First-principles data

DFT-HSE06 run on As₂CrMn (Pmn2₁) (remark: doubtful: it relaxed to a cell whose proportions differ from the given one's by over 8%) finished: calculated energy gap = 0.00 eV
sX-LDA run on Pt2Pd2SiGe (P4mm), 1 + 1 superlattice finished: calculated energy gap = 0.00 eV
DFT-r2SCAN run on LaYIr2AlGa2 (Cm), 1 + 1 superlattice finished: density of electronic states g(E) within roughly 0.4 eV on either side of the Fermi level = 0.487 states/eV per atom
DFT-PBEsol run on AsBaCo₂Ga (Cmme), (2+2) SL (remark: doubtful: the average over energy may be far from the value at the Fermi level itself, and can even change the other way) finished: density of electronic states g(E) within roughly 0.4 eV on either side of the Fermi level = 0.733 states/eV per atom
DFT-PBEsol run on FeGe₃Mn₂ (Cmmm) finished: cell length a = 5.014 Å, unit-cell edge length b = 8.536 Å, lattice constant c = 4.001 Å, mass density = 7.440 g cm⁻³, mean nearest-neighbour distance = 2.463 Å, average distance between Ge and its 6 nearest neighbours = 2.470 Å
RPA@r²SCAN run on Li₂NbO₄Ta (P3̄m1), (2+2) SL finished: E_form = -2.57 eV atom⁻¹
vdW-DF-cx run on FI₂La, 2D sheet, bilayer, parallel stacking, I over La finished: calculated direct band gap = 2.622 eV
DFT-r2SCAN run on V6AlGa (Pm-3), 1 + 1 superlattice (remark: doubtful) finished: total magnetic moment per atom = 0.43 Bohr magnetons per atom
DFT (LDA) run on ZrTiSi2 (Pmmm) finished: average volume per atom = 15.5 A^3/atom
DFT-PBEsol run on CoNiIr4Si4 (P-3m1), 1 + 1 superlattice finished: elastic stiffness c33 = 427.7 GPa, elastic stiffness c44 = 106.2 GPa, Voigt-Reuss-Hill Poisson ratio ν_VRH = 0.313, isotropic aggregate VP = 5.470 km/s, polycrystalline shear wave velocity = 2.856 km/s, Debye temperature from elastic constants = 402.6 K
PBEsol+DMFT run on Co₈Fe₂NbW (P4̄m2), (1+1) SL finished: largest long-lived d-shell local moment in the paramagnetic state = 2.235 μB, maximum equal-time d-shell moment = 2.572 μB
DFT-PBEsol run on Ba₂Ge₄NiPtRu₂ (P4̄m2), (2+2) SL finished: density of electronic states g(E) within roughly 0.4 eV on either side of the Fermi level = 0.422 states/eV per atom
AM05 run on AgInSSe (Pc), (2+2) SL finished: density of electronic states g(E) within roughly 0.4 eV on either side of the Fermi level = 0.174 states/eV per atom
LAK run on ordered Ba₀.₅Sr₀.₅Ir (Pmc2₁) (remark: doubtful: it includes the strain energy of another functional's geometry) finished: E_form = -0.42 eV atom⁻¹
DFT-PBEsol run on tetragonal Pt₂Si (remark: doubtful: differences from other cells or methods may come from unequal k-meshes, smearings or other settings) finished: modulus of rigidity (Hill average) = 69.04 GPa, Young's modulus (Voigt–Reuss–Hill average) = 188.3 GPa, elastic stiffness c13 = 193.1 GPa, elastic stiffness c33 = 259.5 GPa
v2-sregTM run on Ag₄Au₂NiPt (Pc), (2+2) SL finished: density of electronic states g(E) within roughly 0.4 eV on either side of the Fermi level = 0.546 states/eV per atom, spin polarization around the Fermi energy = -26.13 %, max. atomic spin moment ms = 0.493 μB
DFT (LDA) run on W (Im-3m) finished: density of electronic states g(E) within roughly 0.4 eV on either side of the Fermi level = 0.499 states/eV per atom, modulus of rigidity (Hill average) = 160.2 GPa, Young's modulus (Voigt–Reuss–Hill average) = 414.9 GPa, elastic stiffness c11 = 568.4 GPa, elastic stiffness c12 = 221.4 GPa, elastic stiffness c44 = 151.9 GPa [experimental value: shear modulus 160.6 GPa (bcc), Young's modulus 411 GPa (fiber), C11 522.4 GPa (single crystal, 300 K), C12 199 GPa (single crystal, 298 K), C44 151 GPa (bcc, single crystal, 298 K)]
DFT-HSE06 run on NiAs-type CuSn finished: calculated energy gap = 0.00 eV
DFT-PBEsol run on IrPbSn (P4/mmm), (2+2) SL finished: reflectivity R(λ = 589 nm) = 63.45 %, RI at 589 nm = 2.530, extinction coefficient at 589 nm = 3.902, RI at 193 nm = 1.264, extinction coefficient at 193 nm = 2.338
DFT-HSE06 run on Co₃IrNbTa (R3m) (remark: doubtful) finished: average volume per atom = 14.1 A^3/atom
DFT-HSE06 run on D03 Fe₃Ga (remark: doubtful: the cells may be in different spin or electronic states, so their differences needn't come from the stated change) finished: total magnetic moment per atom = 2.12 Bohr magnetons per atom
DFT-r2SCAN run on AgAuCa₄O₆ (C2/m), (1+1) SL finished: E_form = -2.20 eV atom⁻¹
r²SCAN+D3(BJ) run on NiTe, 2D sheet, bilayer, 180° twist, Te above subsurface Te finished: workfunction = 4.72 eV
PET-OMat-S (machine-learned potential) run on CoFeGeRu (F4̄3m), (1+1) SL finished: E_form = -0.13 eV atom⁻¹